First-principles data

Calculations on marcasite FeS₂ (-0.8% uniaxial strain along [001]) with GGA-PBE yield a mean atomic volume of 14 A^3/atom. As measured, unstrained FeS2 (Pnnm) has a volume of 13.61 Å³/atom (diffraction).

Calculations on trigonal NbZrHfTe₆ (P3m1) with vdW-DF2 (remark: doubtful: it includes the strain energy of another functional's geometry) yield an enthalpy of formation of -0.5 eV atom⁻¹.

Calculations on monoclinic AlGaO₃ (Cm) (+1.6% biaxial strain in the (001) plane) with GGA-PBE yield a mean atomic volume of 11 A^3/atom.

With GGA-PBEsol, we obtain for tetragonal ordered Ti₀.₅Zr₀.₅O₂ (P-4m2) a ρ of 5.426 g/cm^3, a mean nearest-neighbour distance of 1.981 Å, a lattice parameter a of 3.476 Å, a lattice constant c of 5.143 Å and an average nearest-neighbor distance at the 4-coordinate Ti site of 1.951 Å. Experiment gives Ti0.5Zr0.5O2 (orthorhombic, Pbcn) a density of 5.15 g/cm³ (theoretical density from unit cell).